We ran SevenNet-0 (machine-learned potential) on Ba2ScAgO4 (P4/mmm, #123) and found that its V/N is 18.6 Å³ per atom.
We ran rev-vdW-DF2 on Sc6S2Se2Te5 (C2/m, #12) and found that its V/N is 26.8 Å³ per atom.
When SbS (P-3m1, #164) is calculated with PBEsol+D3 (remark: doubtful: it relaxed to a cell whose proportions differ from the given one's by over 8%), the V/N is 23.9 Å³ per atom.
When Ce2STeH2 (P-3m1, #164) is calculated with PBEsol, the V/N is 17.9 Å³ per atom.
When KLiMnCl6 (P312, #149) is calculated with r²SCAN, the V/N is 26.2 Å³ per atom.
We ran PBEsol on Sr4CaZn (P4/mmm, #123) and found that its V/N is 41.6 Å³ per atom.
We ran PBEsol on HfSi2O6 (C222) (at 5 GPa) and found that its V/N is 16.2 Å³ per atom.
In experiments on unstrained Si (Fd-3m), the volume is 20.02 Å³/atom (diffraction). We ran PET-MAD-S 1.6 (machine-learned potential) on simple cubic Si ((001)-plane biaxial strain: +0.75%) and found that its V/N is 15.9 Å³ per atom.
When C6H11NSe5 (P1, #1) is calculated with CHGNet 0.3.0+D3(BJ) (machine-learned potential), the V/N is 12.1 Å³ per atom.
We ran SOGGA11 on In6PAs5 (C222, #21) ((100)-plane biaxial strain: +3%) and found that its V/N is 28.9 Å³ per atom.
When RbBrF (I4/mmm) is calculated with HSE06, the V/N is 27.6 Å³ per atom.
When Mo2TaNbAs6 (Cm) (at 3 GPa) is calculated with HISS, the V/N is 17.4 Å³ per atom.
When MgGeO3 (C2/c) is measured, the volume is 10.88 Å³/atom (293 K, diffraction). We ran PET-OMAD-S (machine-learned potential) on post-perovskite MgGeO3 and found that its V/N is 9.2 Å³ per atom.
When HfZr2TiO8 (C222, #21) ((010)-plane biaxial strain: -3%) is calculated with MACE-MPA-0 (machine-learned potential), the V/N is 13.7 Å³ per atom.
We ran rev-vdW-DF2 on SnGe3Se3Te (Pm) and found that its V/N is 25.9 Å³ per atom.
In the lab, SrZrO3 (Pnma) shows a volume of 13.79 Å³/atom (diffraction). When tetragonal perovskite SrZrO3 is calculated with PBEsol, the V/N is 13.7 Å³ per atom.
We ran EAM (force field) on Fe6Pt5Ni (Immm, #71) and found that its V/N is 12.5 Å³ per atom.
We ran r²SCAN on ZrRhPdAg (Pmmm) and found that its V/N is 16.3 Å³ per atom.
We ran B1WC on InAl5AsSb5 (P3m1, #156) and found that its V/N is 28.6 Å³ per atom.
When MoRu2Ni (P4/mmm, #123) (under uniaxial strain of -0.8% in the [100] direction) is calculated with PBEsol, the V/N is 13.0 Å³ per atom.
We ran r²SCAN on TaMoCo2 (P2_1/m, #11) and found that its V/N is 13.3 Å³ per atom.
In experiments on CO2 (Pa-3) at ambient pressure, the volume is 14.82 Å³/atom (150 K, diffraction). When CO2 (Pbcn, #60) (at 1.5 gigapascals) is calculated with CHGNet 0.3.0+D3(BJ) (machine-learned potential), the V/N is 12.8 Å³ per atom.
When In3GaAl2As6 (Cm, #8) ((001)-plane biaxial strain: -1.2%) is calculated with HSE06, the V/N is 25.1 Å³ per atom.
We ran MACE-MPA-0 (machine-learned potential) on BaTaIrO6 (P312, #149) and found that its V/N is 16.1 Å³ per atom.